DFT results

compound, space group, case, experiment, functional, remark, WF [eV]
SnCuO2, P4mm, "sheet, 1 layer", -, r2SCAN+D3(BJ), doubtful, 5.2
C, R-3m, "isolated sheet, thickness 1 layer", "C (graphene, P63/mmc): work function = 4.6 eV (monolayer)", vdW-DF-cx, doubtful, 4.5
TiNbC2, R-3m, "(11-20) face, 9.3 Å slab", -, GGA-PBEsol, -, 3.9
TiPdSi2, Pmn2_1, "(100) face, 5.9 Å slab", -, GGA-PBE, -, 4.4